{"compound": "Ba2HfPbO6", "space_group": "P4/mmm, No. 123", "method": "MACE-MPA-0 (machine-learned potential)", "mean atomic volume [A^3/atom]": 15.6}
{"compound": "Zn3PbSn2As6", "space_group": "P-4m2", "method": "DFT-PBE", "mean atomic volume [A^3/atom]": 26.8}
{"compound": "Co2AgCu4", "space_group": "C2/m, No. 12", "method": "DFT-PBE", "mean atomic volume [A^3/atom]": 12.6}
{"compound": "ordered Si0.125Ge0.875", "space_group": "P-43m, No. 215", "method": "MACE-MPA-0 (machine-learned potential)", "mean atomic volume [A^3/atom]": 22.9}
{"compound": "ordered CsCd0.5Hg0.5Cl3", "space_group": "Fm-3m, No. 225", "method": "DFT-PBEsol", "mean atomic volume [A^3/atom]": 28.8}
{"compound": "W2S3Se", "space_group": "Cm", "method": "MACE-MPA-0+D3(BJ) (machine-learned potential)", "mean atomic volume [A^3/atom]": 18.3}
{"compound": "ordered Na0.5Li0.5SbSe2", "space_group": "Cm, No. 8", "method": "DFT-PBEsol", "mean atomic volume [A^3/atom]": 24.3}
{"compound": "ordered In0.5Al0.5P", "space_group": "P3m1, No. 156", "method": "GFN1-xTB (tight binding)", "mean atomic volume [A^3/atom]": 23.8}
{"compound": "nickel trialuminide", "space_group": "R-3m, No. 166", "method": "EAM (force field)", "mean atomic volume [A^3/atom]": 14.2}
{"compound": "ordered Ta0.5Nb0.5Sb", "space_group": "Imm2, No. 44", "method": "PET-OMAD-S (machine-learned potential)", "mean atomic volume [A^3/atom]": 20.7}
{"compound": "chalcopyrite zinc tin phosphide", "method": "PET-OMat-S (machine-learned potential)", "mean atomic volume [A^3/atom]": 23.2}
{"compound": "Lu2VAsO8", "space_group": "I-4m2, No. 119", "method": "PET-OMat-S (machine-learned potential)", "mean atomic volume [A^3/atom]": 12.9}
{"compound": "BaSr3S6", "space_group": "Imm2", "method": "DFT-PBEsol", "mean atomic volume [A^3/atom]": 25.2}
{"compound": "AuBe", "space_group": "P2_13, No. 198", "measured": "volume 12.71 Å³/atom (diffraction)", "method": "SevenNet-l3i5 (machine-learned potential)", "mean atomic volume [A^3/atom]": 13.2}
{"compound": "Si5C3", "space_group": "P3m1, No. 156", "method": "MACE-MPA-0 (machine-learned potential)", "mean atomic volume [A^3/atom]": 12.2}
{"compound": "ordered In0.25Ga0.75N", "space_group": "P1, No. 1", "method": "GFN1-xTB (tight binding)", "mean atomic volume [A^3/atom]": 13.9}
{"compound": "Pb3Cd3SeS2Te3", "space_group": "Cm, No. 8", "method": "SevenNet-0 (machine-learned potential)", "mean atomic volume [A^3/atom]": 28.1}
{"compound": "Cs2H4AsPO8", "space_group": "Pm, No. 6", "method": "DFT-PBE", "mean atomic volume [A^3/atom]": 16.1}
{"compound": "KMo3S3", "space_group": "P6_3/m, No. 176", "method": "PET-OMAD-S (machine-learned potential)", "mean atomic volume [A^3/atom]": 20.9}
{"compound": "Zn2PBr", "space_group": "P3m1, No. 156", "method": "PBE+D3(BJ)", "mean atomic volume [A^3/atom]": 23.4}
{"compound": "alpha-quartz silica", "space_group": "P3_221, No. 154", "measured": "volume 12.55 Å³/atom (diffraction)", "method": "DFT-PBEsol", "mean atomic volume [A^3/atom]": 12.8}
{"compound": "GeSb2Se2Te2", "space_group": "R3m, No. 160", "method": "rev-vdW-DF2", "mean atomic volume [A^3/atom]": 28.5}
{"compound": "ordered W0.5Mo0.5N", "space_group": "Pmm2, No. 25", "method": "DFT-r2SCAN", "mean atomic volume [A^3/atom]": 10.1}
{"compound": "ordered Zr0.5Ti0.5Se2", "space_group": "P2/m, No. 10", "measured": "volume 23.13 Å³/atom (diffraction)", "method": "PBE+D3(BJ)", "mean atomic volume [A^3/atom]": 22.4}